DFT results

compound	symmetry	system	theory	result	measured
AlSiP3	Pnma, No. 62	-	r2SCAN, averaged at 300 K	mean hole mass 0.47 mₑ	-
Zr5Sn3N	P63/mcm	-	PBEsol, at 300 K with vibrations	volume at 300 K with vibrations by PBEsol 19.50 Å³ per atom	-
ordered Cs1.5Rb0.5O	R-3m, No. 166	-	DFT-HSE06	theoretical least direct gap 2.15 eV	-
Si5H4	Imm2, No. 44	-	DFT-r2SCAN	electron effective mass 0.35 electron masses	-
ScTiAl6	Fm-3m, No. 225	-	DFT-r2SCAN	volume 16.2 Å³ per atom	-
CsAl2OF5	I41md, No. 109	-	DFT-HSE06	theoretical band gap 7.01 eV	-
Ba2AuCdPb6	Cm, No. 8	element: Ba	a learned potential, harmonic, on a structure that the potential relaxed and DFT didn't	lowest optical phonon at Γ (negative if imaginary) by a learned potential 17 cm⁻¹; highest phonon at Γ without the LO shift by a learned potential 139 cm⁻¹; lowest phonon among the waves that double the cell (negative if imaginary) by a learned potential 12 cm⁻¹; most imaginary phonon (negative, or 0 if there is none) by a learned potential 0 cm⁻¹; top of the phonon spectrum by a learned potential 142 cm⁻¹; mean phonon frequency by a learned potential 68 cm⁻¹	-
Fe3Ru4Ge	Im-3m, No. 229	-	DFT-PBE	volume 13.2 Å³ per atom	-
AgBi6S9	C2/m, No. 12	-	r2SCAN+rVV10	volume 25.2 Å³ per atom	volume 25.48 Å³/atom (diffraction)
HgPdCl6	P-31c	-	r2SCAN+rVV10	volume 22.6 Å³ per atom	-
CaLaRh2P2	Imm2	compare: mixture	DFT-PBEsol	volume in PBEsol 19.33 Å³ per atom; formation energy in PBEsol -1.144 eV per atom	-
In2ZrBr6	Fm-3m, No. 225	-	DFT-HSE06	theoretical least direct gap 3.63 eV	-
Sr3Ge2O4Te3	R3m, No. 160	-	r2SCAN+rVV10	theoretical band gap 1.79 eV	-
C3HSe	P-1, No. 2	-	r2SCAN+D4	volume 13.4 Å³ per atom	-
KNaSO4	Cmcm, No. 63	-	DFT-r2SCAN	magnetic moment 0.00 μB per atom	-
ordered SrBiI0.5Br0.5	P4/nmm, No. 129	-	r2SCAN, from the optical spectrum	plasma energy of the free electrons 5.14 eV	-
Zn3FeO4	I-42m, No. 121	-	DFT-r2SCAN	density 5.49 g/cm³; energy above competing phases 90 meV/atom; cohesive energy 4.05 eV/atom	-
LiPtSb	P42/mmc, No. 131	-	DFT-r2SCAN	formation energy -0.72 eV per atom	-
K2SiO3	Cmcm	-	r2SCAN+rVV10	density 2.63 g/cm³; energy above competing phases 26 meV/atom; cohesive energy 5.09 eV/atom	K2SiO3 (phase not stated): density 2.27 g/cm³
KSrGaH6	F-43m	-	r2SCAN+rVV10	formation energy -0.31 eV per atom	-
HfTiBeSi	Amm2	-	a learned potential, on a structure that the potential relaxed and DFT didn't	volume by a learned potential, on a structure that it relaxed and DFT didn't 15.23 Å³ per atom; formation energy by a learned potential, on a structure that it relaxed and DFT didn't -0.534 eV per atom; energy above rivals by a learned potential, on a structure that it relaxed and DFT didn't 92 meV per atom	-
FeGaO2(OH)2	Pm, No. 6	-	r2SCAN+rVV10	theoretical least direct gap 1.89 eV	-
Ba2TiO4	P21/c, No. 14	temperature: 300	Boltzmann equation in PET-MAD, on a structure that the potential relaxed and DFT didn't	mean lattice thermal conductivity at 300 K by the Boltzmann equation in a learned potential 1.19 W/(m K); lattice thermal conductivity in its best direction at 300 K by the Boltzmann equation in a learned potential 1.41 W/(m K); lattice thermal conductivity in its worst direction at 300 K by the Boltzmann equation in a learned potential 1.06 W/(m K); ratio of the best direction's lattice thermal conductivity to the worst's at 300 K by the Boltzmann equation in a learned potential 1.33; mean lattice thermal conductivity with one isotope of each element at 300 K by the Boltzmann equation in a learned potential 1.19 W/(m K); mean width of the phonons, as a share of their frequency, at 300 K by the Boltzmann equation in a learned potential 4.8 %	-
3R-MoS2	-	-	HSE06+D3	volume 16.6 Å³ per atom	volume 17.68 Å³/atom (diffraction)
CuGaCl4	P-42c, No. 112	-	r2SCAN+D4	field gradient Vzz at Cl 16.33 10²¹ V/m²; asymmetry η of the gradient at Cl 0.62; quadrupole resonance frequency of ³⁵Cl 17.13 MHz; quadrupole coupling of ³⁵Cl 32.25 MHz	-
Pd3Pt5P	Cmcm, No. 63	-	DFT-r2SCAN	magnetic moment 0.00 μB per atom	-
NaCl-type TbSb	-	-	DFT-r2SCAN	density 7.77 g/cm³; energy above competing phases -303 meV/atom; states at Fermi level 0.11 per eV per atom	-
LaLuZn2	P4/mmm, No. 123	-	DFT-r2SCAN	volume 23.4 Å³ per atom	-
MgIn2Te4	I-4, No. 82	-	r2SCAN+rVV10	lowest optical vibration at Γ 50 cm⁻¹; highest vibration at Γ, with the longitudinal shift 272 cm⁻¹	-
RhPb	P6/mmm	-	DFT-r2SCAN	volume 21.1 Å³ per atom	volume 20.61 Å³/atom (diffraction)
InBF4	P-43m, No. 215	-	DFT-HSE06	theoretical least direct gap 5.40 eV	-
RbZnP	P63/mmc	-	DFT-r2SCAN	volume 26.1 Å³ per atom	-